Simulation summary

CsNaPtAs₂ (cesium sodium platinum arsenide) (Cmcm), (100)-oriented surface, 10.2 Å thick film
functional: HISS
computed smallest direct gap: 1.107 eV

half-Heusler MgLiN (110) surface, 7.0 Å thick film
functional: PBEsol
computed smallest direct gap: 1.167 eV
lab value: bulk MgLiN (alloy, Fm-3m): band gap = 3.2 eV (photoacoustic spectroscopy)

BaScAuTe3 (P21/m), (001) surface, 9.6 Å film
functional: HSE06
computed smallest direct gap: 1.413 eV

MgCdSe2 (Cm), (010) surface, 10.6 Å film
functional: HISS+SOC
computed smallest direct gap: 3.135 eV

CoPSe (Pbca), (001) surface, 16.6 Å film
functional: HSE12
computed smallest direct gap: 1.832 eV

ScSbTe3 (Pnma), (010) surface, 4.2 Å film
functional: HSE06
computed smallest direct gap: 1.646 eV

CdS (cadmium sulfide) (R3m), (112̄0)-oriented surface, 8.2 Å thick film
functional: r2SCAN
computed smallest direct gap: 2.221 eV
lab value: bulk CdS (P63mc): band gap = 2.58 eV (at 1.3 K)

Re₂S₃Se (P1̄), nanosheet, 2-layer-thick film
functional: HSE06+D3(BJ)
computed smallest direct gap: 1.777 eV

PdTl₂ClBr₃ (010) surface (Amm2), 20.2 Å thick film
functional: HSE06
computed smallest direct gap: 2.167 eV

BaSrCdPBi (100) surface (Cmc2₁), 9.2 Å thick film
functional: HSE06
computed smallest direct gap: 0.825 eV

ZrSe₂ (zirconium selenide) (P6₃mc), nanosheet, 3-layer-thick film
functional: rev-vdW-DF2
computed smallest direct gap: 0.917 eV
lab value: bulk ZrSe2 (P-3m1): smallest direct gap = 1.61 eV

CdNa₂GeO₄ (I4̄)
functional: HSE06
computed smallest direct gap: 3.973 eV
hole mass (harmonic mean over directions): 2.858 m_e

Ag2Al2SSe3 (C2), (100) surface, 10.8 Å film
functional: HSE06
computed smallest direct gap: 2.683 eV

Ba₃NF₃ (010) surface (P2₁/m), 10.0 Å thick film
functional: r2SCAN+D3(BJ)-ATM+SOC
computed smallest direct gap: 1.233 eV

tetragonal SnO, nanosheet, 2-layer-thick film
functional: r2SCAN+rVV10
computed smallest direct gap: 2.495 eV
lab value: bulk SnO (P4/nmm): smallest direct gap = 2.27 eV

GaTaO4 (Pbcn), (010) surface, 17.4 Å film
functional: HISS
computed smallest direct gap: 5.551 eV